Simulation summary

Within HSE06, CaCu2AlS4 (space group No. 121) (on the lattice of CaAg2AlS4) (remark: doubtful: the average over energy may be far from the value at the Fermi level itself, and can even change the other way) is found to have a DOS near EF (about ±0.2 eV) of 0.302 states/eV per atom.

Within GGA-PBEsol, WSi3O8 (space group Immm) is found to have a minimum optical phonon frequency ω_min at the Γ point (imaginary modes negative) of 201.5 1/cm.

TaTiSi (space group No. 63) was studied in HSEsol+SOC, where its DOS near EF (about ±0.2 eV) equals 0.558 states/eV per atom.

thortveitite-type Sc2Ge2O7 (space group No. 12) (+0.75% biaxial strain in the (100) plane) was studied in MACE-MPA-0+D3(BJ) (machine-learned potential), where its minimum optical phonon frequency ω_min at the Γ point (imaginary modes negative) equals -55.34 1/cm.

RbAu3Se2 (space group No. 164) was studied in SCAN, where its cell volume per atom equals 29 A^3/atom. Measurements on it find a volume of 28.17 Å³/atom (diffraction).

Within r²SCAN, Ni2Co3 (space group No. 166) is found to have a minimum optical phonon frequency ω_min at the Γ point (imaginary modes negative) of 90.12 1/cm.

Within CHGNet 0.3.0 (machine-learned potential), Sr2Bi2O7 (space group No. 74) (-2.4% uniaxial strain along [001]) is found to have an E_strain of 3.448 meV atom⁻¹ and a tension-positive uniaxial stress of -2.835 GPa.

Within r2SCAN+D3(BJ), In4PAsSb2 (space group No. 25) is found to have a cell volume per atom of 30 A^3/atom.

Within DSH+SOC, SrI2 (space group No. 166) is found to have a theoretical minimum direct energy gap of 6.089 eV.

Within GGA-PBEsol, Sc3GaN (space group No. 194) is found to have a C33 of 201.6 GPa, a C44 of 32.29 GPa, a Poisson's ratio (Voigt–Reuss–Hill average) of 0.242, a polycrystalline longitudinal sound velocity of 6.155 km/s, a shear sound speed (polycrystalline) of 3.590 km/s and a Debye temperature from elastic wave velocities of 463.5 K.

Within r²SCAN, wurtzite GaP (space group No. 186) is found to have a cell volume per atom of 20 A^3/atom. Measurements on GaP (F-43m) find a volume of 20.24 Å³/atom (diffraction).

Rh2NiSb (space group No. 139) was studied in LDA, where its magnetic moment equals 0.0 μB/atom.